First-principles data

BaB2ZrO6 (R-3), +2% biaxial strain in the (0001) plane by DFT (PBEsol) => volume 13.1 Å³/atom; vs experimental value: unstrained BaB2ZrO6 (R3c): volume 13.07 Å³/atom (diffraction)
titanium cobalt nickel silicide (Ti6Co8Ni8Si7) (Fm-3m) by DFT (PBE) => net magnetic moment 0.00 μB/atom
M'-LuTaO4 (P2/c), +0.5% uniaxial strain along [010] by AM05 => mean electron effective mass 1.95 m_e
hcp Cd (P63/mmc), +2% biaxial strain in the (0001) plane by DFT-LDA (remark: without LO-TO splitting) => highest zone-center phonon frequency 125 cm-1
ordered SnSe1.25S0.75 (Cm), +1% isotropic strain within the (010) plane by r2SCAN meta-GGA => lattice constant a 13.26 Å, lattice constant b 7.498 Å, lattice constant c 7.770 Å, density 5.086 g/cm³, mean distance to the nearest neighbour 2.647 Å, shortest distance from S to its first shell of neighbours 2.590 Å
PbCaZrHfO6 (F-43m) by DFT (PBE) => calculated band gap 3.04 eV
RhCo (P-6m2), +2% biaxial strain in the (0001) plane by DFT (PBE) => lattice constant a 2.713 Å, lattice constant c 4.147 Å, density 10.17 g/cm³, mean distance to the nearest neighbour 2.599 Å, shortest distance from Rh to its first shell of neighbours 2.599 Å, longest distance from Rh to its first shell of neighbours 2.713 Å
titanium platinum silicide (TiPtSi2) (Pmn21), +3% isotropic strain within the (001) plane by DFT (PBE) => longest distance from Si to its first shell of neighbours 2.711 Å, strain normal to the (001) plane -2.468 %
LaAl2B (P6222) by SevenNet-l3i5 (machine-learned potential) => lowest optical phonon at the zone centre (negative if imaginary) 31.11 cm⁻¹
ZrMoN2 (P-6m2) by RPBE => formation energy -0.65 eV/atom
FePtPd6 intermetallic (P4/mmm) by EAM (force field) => shear modulus (Hill average) 60.15 GPa, Young's modulus (Hill average) 164.1 GPa, elastic constant C11 251.4 GPa, elastic constant C12 178.1 GPa, elastic constant C13 177.2 GPa, elastic constant C33 242.5 GPa
vanadium platinum telluride (VPtTe4) (P2/m) by revPBE => density of states within about 0.2 eV of the Fermi level 0.596 states/eV per atom, spin polarisation near the Fermi level 49.26 %, largest spin moment on one atom 1.603 μB
SnGe2SiO8 (Imm2) by HSE06+D3(BJ) => calculated band gap 3.64 eV
zincblende BP, -1% [111] uniaxial strain by HSEsol => calculated smallest direct gap 4.220 eV; vs experimental value: BP (F-43m): smallest direct gap 4.25 eV (film, photo- and electroreflectance)
Ta3V3B8 (Cm) by MACE-MPA-0 (machine-learned potential) => formation energy -0.79 eV/atom
Mo3Pd intermetallic (Pm-3m), lattice parameters set to Mo3Ni values by DFT (PBEsol) => lowest optical phonon at the zone centre (negative if imaginary) 193.5 cm⁻¹
ordered Ni2Ge0.75Si0.25 (Imm2), at a pressure of 3 GPa by DFT (PBEsol) => lattice constant a 3.930 Å, lattice constant b 9.924 Å, lattice constant c 6.816 Å, density 8.940 g/cm³, mean distance to the nearest neighbour 2.329 Å, shortest distance from Ni to its first shell of neighbours 2.240 Å
1T-SnSe2 by PBEsol+D3 (remark: doubtful: the gap is so narrow that the bands may be inverted) => mean electron effective mass 0.23 m_e; vs experimental value: electron mass 0.4 m_e (trigonal)
Au2AlSn intermetallic (P-6m2), -1.5% [0001] uniaxial strain by DFT (PBEsol) => volume 20.2 Å³/atom
luzonite-type Ga0.75In0.25P by DFT (PBEsol) => bulk modulus 79 GPa
ordered Cd0.5Hg0.5S (P-4m2) by GW (G0W0 from PBE) => calculated band gap 0.72 eV
Fe7Pt intermetallic (Cmmm) by DFT (PBE) => density 9.858 g/cm³, mean distance to the nearest neighbour 2.448 Å, lattice constant a 2.905 Å, lattice constant b 4.210 Å, lattice constant c 16.14 Å, mean distance from the Pt site to its 8 nearest neighbours 2.601 Å
titanium nickel silicide (TiNiSi2) (P4/mmm), -2% isotropic strain within the (001) plane by PET-OMat-S (machine-learned potential) => energy relative to the unstrained cell 7.633 meV/atom, mean in-plane stress, positive in tension -5.016 GPa
HfZrTi2O8 (Pm), +3% uniaxial strain along [010], other dimensions held by DFT (PBEsol) => calculated band gap 2.76 eV
Sb2Te3 (R-3m), +1.5% [11-20] uniaxial strain, lateral dimensions fixed by DFT-LDA => lowest optical phonon at the zone centre (negative if imaginary) 50.43 cm⁻¹
Ca7Mn4Ga13 (Pm) by DFT (PBE) => formation energy -0.26 eV/atom
2H-ScCuO2, -1.6% isotropic strain within the (0001) plane by DFT (PBE) (remark: without LO-TO splitting) => highest zone-center phonon frequency 715 cm-1
Mn3Ni3SbP2 (P-6), +2.4% isotropic strain within the (0001) plane by r²SCAN+rVV10 => calculated band gap 0.00 eV
Cr2SbTe (P-6m2), under biaxial strain of +2.4% in the (0001) plane, other dimensions fixed by AM05 => density of states within about 0.2 eV of the Fermi level 0.587 states/eV per atom, mean Fermi velocity 4.113 10⁵ m/s, spin polarisation near the Fermi level 29.24 %, largest spin moment on one atom 2.982 μB, energy relative to the unstrained cell 12.09 meV/atom, mean in-plane stress, positive in tension 3.797 GPa
Ba2PbHfO6 (Fm-3m), on the lattice of Ba2PbTiO6 by DFT (PBEsol) => calculated band gap 3.06 eV
copper titanium chromium fluoride (Cu6Ti2CrF18) (P-3m1) by r2SCAN meta-GGA => net magnetic moment 0.15 μB/atom
LaMn4In8 intermetallic (I4/mmm) by DFT (PBEsol) => calculated band gap 0.00 eV